| Compound | Symmetry | System | experiment | Method | Volume [Å³ per atom] |
|---|---|---|---|---|---|
| rhombohedral TiHfCN | R-3m | +2% [11-20] uniaxial strain | - | DFT-r2SCAN | 11 |
| Sn3GeSe8 | P2/m | -1% uniaxial strain along [100] | - | PBE+D3(BJ) | 25 |
| Cd2SeTe | P3m1 | - | - | DFT-PBE | 33 |
| rhombohedral ordered FeGe0.25Si0.75 | R3 | biaxially strained by +2% in the (0001) plane | - | DFT-PBE | 12 |
| orthorhombic In2Ga2SbP3 | Cmm2 | - | - | MACE-MPA-0+D3(BJ) (machine-learned potential) | 25 |
| trigonal SnSi2CGe2 | P3m1 | under 2 GPa pressure | - | DFT (LDA) | 17 |
| rhombohedral Cs4MnNi3F12 | R-3m | - | - | DFT-r2SCAN | 16 |
| orthorhombic Se (selenium) | Pbam | - | Se (P21/c): volume = 30.28 Å³/atom (diffraction) | PBE+D3(BJ) | 22 |
| hexagonal Hf2NbMoN4 | P-6m2 | - | - | DFT-PBE | 11 |
| trigonal ordered ZnS0.5Se0.5 | P3m1 | - | - | Stillinger-Weber (force field) | 21 |
| LaThRu6B4 | P6/mmm | -1% biaxial strain in the (10-10) plane | - | DFT-PBEsol | 13 |
| GeSnSTe | P4/mmm | at 1 GPa | - | r2SCAN+SOC | 25 |
| trigonal LiInSe2 (lithium indium selenide) | P3m1 | - | - | DFT (LDA) | 25 |
| monoclinic SrCu2N2 | P2/m | biaxially strained by -0.75% in the (010) plane | - | DFT-PBEsol | 14 |
| orthorhombic Co5NiSi3 | Amm2 | - | - | MACE-MPA-0 (machine-learned potential) | 11 |
| orthorhombic Tl2TaNbS5O | Pmmm | under 3 GPa pressure | - | PET-OMAD-S (machine-learned potential) | 20 |
| orthorhombic PbSnNF | Amm2 | - | - | DFT (LDA) | 18 |
| orthorhombic ordered Ta0.5Nb0.5P | Imm2 | Imm2-ordered, unlike-pair fraction 50% | - | DFT-PBEsol | 16 |
| Y4AsO4Cl | P2/m | -0.5% uniaxial strain along [010] | - | DFT-r2SCAN | 17 |
| L10 CoPd | - | ↑↓↑↓ spin stacking of (100) planes | - | DFT-PBE | 13 |
| tetragonal ordered Si0.5Sn0.5 | I-4m2 | - | - | DFT-r2SCAN | 22 |
| MgZn3O4 | P3m1 | -3% uniaxial strain along [0001] | - | rigid-ion Morse (force field) | 12 |
| orthorhombic CdZnSSe | Pmm2 | under 1 GPa pressure | - | DFT-PBEsol | 23 |
| HgZn3Se2Te2 | Pmm2 | -0.5% biaxial strain in the (001) plane | - | DFT-r2SCAN | 27 |
| trigonal RuIrCo | P3m1 | -1% [11-20] uniaxial strain | - | DFT-PBEsol | 13 |
| tetragonal Ba2SnNbO6 | P4/mmm | - | - | SevenNet-l3i5 (machine-learned potential) | 15 |
| monoclinic Sr2RuSnO6 | C2/m | biaxially strained by +2% in the (100) plane | - | MACE-MPA-0 (machine-learned potential) | 14 |
| tetragonal Pb2ZrTiO6 (PZT 50/50) | P4/mmm | under 2.5 GPa pressure | - | LAK | 14 |
| monoclinic ordered HfS1.25Te0.75 | Cm | - | - | DFT-PBEsol | 25 |
| CdZnO2 | P3m1 | -0.75% biaxial strain in the (0001) plane | - | DFT-PBE | 14 |
| wurtzite indium(III) nitride | - | - | volume = 15.39 Å³/atom (diffraction) | GFN1-xTB (tight binding) | 17 |
| trigonal Ge11C | P3m1 | - | - | SevenNet-0 (machine-learned potential) | 21 |